Cu2In2SeSTe2 in C2, no. 5 by mTASK -> calculated band gap 0.66 eV
CaNi4S4O4 in C2/m, no. 12 by DFT-r2SCAN -> calculated band gap 0.00 eV
orthorhombic MgSiN2 in Pna21, -0.8% biaxial strain in the (001) plane by M06-SX -> calculated band gap 6.06 eV; vs measured: unstrained MgSiN2 (wurtzite-type superstructure, orthorhombic, Pna21): band gap 5.6 eV (powder, X-ray absorption and emission spectroscopy)
Rb2PdS2 in Immm, no. 71, uniaxial strain ∥ [100]: +0.5% by DFT-HSE06 -> calculated band gap 2.25 eV
Ta3V3CN2 in P3m1 by DFT-PBEsol -> calculated band gap 0.00 eV
BaRh2GaAs in I4mm, no. 107, under biaxial strain of +1% in the (100) plane by DFT-HSE06 -> calculated band gap 0.00 eV
In3SbAs2 in I-4m2, no. 119 by DFT-HSE06 -> calculated band gap 0.18 eV
Sn5SSe2Te2 in R3m by DFT-HSE06 -> calculated band gap 0.36 eV